Q: What does r²SCAN+rVV10 give for the (0 1 0) surface of CGeSi2 (space group Cm) (thickness t = 10.0 Å) (remark: doubtful: it includes the strain energy of another functional's geometry)?
A: The γ_surf is 1.29 J m⁻².

Task: estimate the r²SCAN+rVV10 result for vanadium at the Mn position in MnPtSe4 (space group C2/m) (substituted fraction x = 1/6) (remark: not the ground state).
Answer: lattice parameter along the a axis 12.64 angstrom, length of lattice vector b 3.656 angstrom, lattice parameter c 6.328 angstrom, ⟨d_NN⟩ (dopant site, 6-fold coordination) 2.537 angstrom and relative change in volume per atom 0.466 %

Q: What does DFT-HSE06 give for the (0 1 0) surface of CuRb2S4V (space group Fddd) (thickness t = 16.6 Å)?
A: The mean NN distance is 2.453 angstrom, the film thickness measured between the outermost atomic centers is 15.71 angstrom and the smallest interatomic separation is 2.127 angstrom.

Task: estimate the DFT-HSE06 result for the (10-10) surface of Hf2MgPt4Zn (space group R-3m) (thickness t = 5.2 Å).
Answer: calculated energy gap 0.00 eV

Q: What does optB86b-vdW give for CdS2Sn2Te (space group Cmcm)?
A: The calculated energy gap is 0.00 eV.

Q: What does DFT-HSE06 give for Al3PSb2 (space group Pm)?
A: The calculated widest band gap in the vicinity of the Fermi level is 1.294 eV and the calculated HOMO-LUMO energy gap ΔE_HL is 1.294 eV.

Task: estimate the DFT (LDA) result for a neutral La interstitial in MgLa2Rh4Si3 (space group P-4m2) (30-atom cell, from the pure elements) (remark: doubtful: it includes the strain energy of another functional's geometry).
Answer: E_f 2.24 eV

Task: estimate the DFT (LDA) result for Ge6SSe5 (space group Imm2).
Answer: near-Fermi-level density of states (DOS, window half-width ≈ 0.4 eV) 0.104 states/eV per atom

Q: What does DFT-PBEsol give for Y3PdCu2 (space group P4/mmm) (remark: without LO-TO splitting)?
A: The highest phonon wavenumber at q = 0 (without LO–TO splitting) is 165 cm^-1.

Task: estimate the vdW-DF2 result for the (0 0 1) surface of AgRu5Sc6 (space group Immm) (thickness t = 20.2 Å).
Answer: near-Fermi-level density of states (DOS, window half-width ≈ 0.2 eV) 0.612 states/eV per atom

Q: What does SG4 give for the (010) surface of Sr2ZrSnO6 (space group P21/c) (11.5 Å film)?
A: The ionisation energy is 5.69 eV.

Task: estimate the PBEsol+D3(BJ) result for a neutral Ga-on-Sb antisite defect (site 3 of 4) in Al3As2Ga3Sb4 (space group Pm) (24-atom cell, μ_i = μ_i(pure element)) (remark: doubtful: it includes the strain energy of another functional's geometry).
Answer: E_f 1.64 eV

Q: What does MACE-MPA-0 (machine-learned potential) give for Pd5Zn (space group C2/m)?
A: The K_0 is 148 GPa.

Task: estimate the optB86b-vdW result for Pt3Pd3GeSi2 (space group P3).
Answer: near-Fermi-level density of states (DOS, window half-width ≈ 0.4 eV) 0.222 states/eV per atom

Task: estimate the DFT-HSE06 result for Li at the vanadium position in nickel orthovanadate (Ni3V2O8) (space group Cmce) (substituted fraction x = 1/4).
Answer: calculated widest band gap in the vicinity of the Fermi level 0.530 eV, calculated HOMO-LUMO energy gap ΔE_HL 0.436 eV, net spin magnetization integrated over the cell 10 μ_B and maximum site-projected spin moment 1.722 μ_B
As measured, undoped Ni3V2O8 (Kagome staircase, Cmce) has a band gap of 2.29 eV (single crystal, 300 K, optical absorption).

Q: What does DFT-HSE06 give for a neutral Nb-site vacancy (site 2 of 4) in Cr3N4Nb4W (space group P4mm) (48-atom cell, μ_i = μ_i(pure element)) (remark: doubtful: it includes the strain energy of another functional's geometry)?
A: The E_f is 4.36 eV.

Task: estimate the DFT-r2SCAN result for Cd at the Ga position in a sheet of GaHgITe (substituted fraction x = 1/9) (remark: doubtful).
Answer: ionisation energy 5.47 eV

Q: What does DFT-r2SCAN give for AlNiW (space group Cmmm)?
A: The near-Fermi-level density of states (DOS, window half-width ≈ 0.2 eV) is 0.589 states/eV per atom.

Q: What does r²SCAN+D3(BJ) give for Ir substituting for Rh (13-fold site) in YSc2Rh3 (space group P4/mmm) (1 in 12)?
A: The near-Fermi-level density of states (DOS, window half-width ≈ 0.4 eV) is 0.396 states/eV per atom.

Q: What does optB88-vdW give for the (0 0 1) surface of C2Nb2V (space group C2/m) (thickness t = 22.1 Å)?
A: The calculated energy gap is 0.00 eV.

Q: What does rMS-RPBEl give for an atomically thin sheet of GeRhTe3 (space group R-3) (number of layers: 2)?
A: The calculated energy gap is 0.51 eV.

Task: estimate the TASK result for W substituting for V in Cu3V2O8 (space group P21/c) (1 in 4) (remark: not the ground state).
Answer: net spin magnetization integrated over the cell 5 μ_B and maximum site-projected spin moment 0.611 μ_B

Q: What does HSE12 give for the (1 1 0) surface of AuSbTe (space group C2/c) (thickness t = 4.2 Å)?
A: The ionisation energy is 5.01 eV.

Task: estimate the HSE12s+SOC result for the (11-20) surface of S3TeZn4 (space group R3m) (thickness t = 3.9 Å).
Answer: electron affinity 2.82 eV

Task: estimate the r²SCAN+rVV10 result for Br6GeMn2 (space group C2/m) (remark: doubtful: differences from other cells or methods may come from unequal k-meshes, smearings or other settings).
Answer: average electron effective mass 1.46 mₑ

Q: What does HISS give for an atomically thin sheet of CoC4N2H4Cl2 (space group Cmmm) (number of layers: 2)?
A: The electron affinity is 3.70 eV.

Task: estimate the WC result for AlB2-type scandium diboride.
Answer: near-Fermi-level density of states (DOS, window half-width ≈ 0.4 eV) 0.302 states/eV per atom

Q: What does DFT-HSE06 give for In at the Ge position in GeLa2NiO6 (space group C2/m) (substituted fraction x = 1/4) (remark: not the ground state; doubtful: it includes the strain energy of another functional's geometry)?
A: The substitution energy E_sub is 3.28 eV.

Q: What does GAM give for Sn at the As position (site 1 of 3) in As4AuBa2Cu3 (space group C222) (substituted fraction x = 1/12) (remark: doubtful: it includes the strain energy of another functional's geometry)?
A: The substitution energy E_sub is 0.09 eV.

Task: estimate the DFT-PBEsol result for Ge3Ru8Si9 (space group C2) (remark: doubtful: this method may have relaxed the cell to another structure than the given one).
Answer: m_h* (harmonic average over directions) 0.267 mₑ

Task: estimate the DFT-HSE06 result for O4TiV (space group Pmc2_1).
Answer: maximum site-projected spin moment 0.790 μ_B

Task: estimate the DFT-HSE06 result for the (1 0 0) surface of Ba2F2Fe2OSe2 (space group I4/mmm) (thickness t = 6.2 Å).
Answer: calculated energy gap 0.00 eV